Simulation summary

A two-dimensional crystal of ZrSnSe2Te2 (-3% biaxial strain in its plane) was studied in GGA-PBE, where its density of states within about 0.2 eV of the Fermi energy equals 0.272 states/eV per atom, its strain energy equals 17.09 meV atom⁻¹ and its mean in-plane 2D stress (positive = tensile) equals -2.091 N/m.

Within Stillinger-Weber (force field), hexagonal GaN (-0.5% biaxial strain in the (0001) plane) is found to have a strain energy of 0.733 meV atom⁻¹ and an average in-plane stress (tensile positive) of -2.061 GPa.

Experiment gives InAs (P63mc) a highest zone-centre phonon of 217.2 cm⁻¹ (nanostructure, 78 K, Raman scattering). WZ InAs was studied in SevenNet-l3i5 (machine-learned potential) (remark: without LO-TO splitting), where its top zone-centre optical mode equals 202 cm⁻¹.

Sn4SSeTe2 (space group Pmm2) was studied in PET-MAD-S 1.6 (machine-learned potential), where its mean atomic volume equals 29.8 Å^3/atom.

the yttrium scandium gallium nitride YSc2GaN4 (space group P4/mmm) was studied in r²SCAN, where its m_e* equals 0.27 m0.

In experiments on unstrained BaTiO3 (Pm-3m), the band gap is 3.41 eV (thermal gap from high-temperature equilibrium conductivity (above 600 C), conductivity minimum vs PO2). Within GW (G0W0 from PBE), cubic BaTiO3 (space group Pm-3m) (+1.8% shear strain between [001] and [110]) is found to have a theoretical bandgap of 2.99 eV.

WSn2S3Se3 (space group P3m1) was studied in DFT-LDA, where its density of states within about 0.2 eV of the Fermi energy equals 0.198 states/eV per atom.

Within GGA-PBE, Al4AsP3 (space group P-43m) is found to have a theoretical direct band gap of 1.288 eV.

the lanthanum rhodium cobalt carbide La8Rh3Co2C12 (space group C2/m) was studied in GGA-PBE, where its maximum spin magnetic moment on a single atom equals 0.000 μ_B.

Sc3Si2Cl (space group P-3m1) was studied in GGA-PBEsol, where its mean atomic volume equals 19.7 Å^3/atom.

Within GGA-PBEsol, Cd2SSe (space group Cm) is found to have a formation enthalpy of -0.58 eV per atom.

Within LAK, wilkmanite (Ni3Se4) (space group C2/m) is found to have a density of states within about 0.2 eV of the Fermi energy of 0.551 states/eV per atom.

ScNbP2Br2 (space group Pm) was studied in PET-OMAD-S+D3(BJ) (machine-learned potential), where its formation enthalpy equals -0.91 eV per atom.

Li2ClI (space group P4mm) was studied in MACE-MPA-0+D3(BJ) (machine-learned potential), where its mean atomic volume equals 22.7 Å^3/atom.

the lithium manganese chloride Li6MnCl8 (space group Fm-3m) was studied in DFT-LDA, where its mean atomic volume equals 16.6 Å^3/atom.

As measured, Li2CdSiS4 (orthorhombic, Pmn21) has a band gap of 3.76 eV. Li2CdSiS4 (space group I-4) was studied in r²SCAN, where its theoretical bandgap equals 3.74 eV.

Within LAK, Bi2SbS3 (space group P-3m1) (at 0.5 GPa) (remark: doubtful) is found to have a density of states at the Fermi level of 0.487 states/eV per atom.

SnGe7C4 (space group Cm) was studied in GFN1-xTB (tight binding), where its density of states within about 0.4 eV of the Fermi energy equals 0.111 states/eV per atom.

Within PET-OMat-S (machine-learned potential), ZrNbCSi (space group R3m) is found to have a mean atomic volume of 15.3 Å^3/atom.

Within GGA-PBEsol, a two-dimensional crystal of ZrSeS (on the lattice of SnSeS) is found to have a theoretical bandgap of 0.88 eV.

the niobium nickel silicide NbNiSi (space group F-43m) was studied in LAK (remark: without LO-TO splitting), where its top zone-centre optical mode equals 292 cm⁻¹.

BaSrHfSnO6 (space group Pmmm) was studied in GGA-PBE, where its theoretical bandgap equals 3.20 eV.

Within rev-vdW-DF2, Ca2NBr (space group R-3m) (+2.25% biaxial strain in the (0001) plane, other dimensions held) is found to have a theoretical direct band gap of 2.416 eV.

In experiments on Ca2SiO4 (Pnma), the volume is 14.02 Å³/atom (diffraction). Within PET-OMat-S (machine-learned potential), gamma-Ca2SiO4 is found to have a mean atomic volume of 14.1 Å^3/atom.

the gallium sulfide Ga6S7 (space group P21/m) was studied in r²SCAN, where its theoretical direct band gap equals 0.497 eV.

Mg3CTe (space group Pm-3m) (+2.4% biaxial strain in the (001) plane) was studied in HSE06@PBE, where its theoretical direct band gap equals 1.280 eV.

Measurements on ScNbO4 (monoclinic wolframite-type, P2/c) find a band gap of 4.8 eV (powder, UV-vis diffuse reflectance). Within GGA-PBE, ScNbO4 (space group P-4m2) is found to have a theoretical direct band gap of 2.231 eV.

When Li2O (Fm-3m) at ambient pressure is measured, the band gap is 8.0 eV. Within GW (G0W0 from LDA), α-Li2O (at 16 GPa) is found to have a theoretical bandgap of 8.13 eV.

Ge3Si (space group R3m) (+1.2% shear strain between [0001] and [11-20]) was studied in PET-OMat-S (machine-learned potential) (remark: without LO-TO splitting), where its top zone-centre optical mode equals 382 cm⁻¹.

Si2SbAsTe5 (space group P3m1) (P3m1 order with 30% unlike pairs) was studied in rev-vdW-DF2, where its ρ_calc equals 5.905 g/cm3, its mean nearest-neighbour distance equals 2.883 Å, its length of lattice vector a equals 4.135 Å and its cell length c equals 33.84 Å.

the tin germanide SnGe3 (space group R3m) was studied in DFT-LDA, where its density of states within about 0.2 eV of the Fermi energy equals 0.073 states/eV per atom.

Within AM05, AuSbAsI (space group R3m) is found to have a formation enthalpy of 0.10 eV per atom.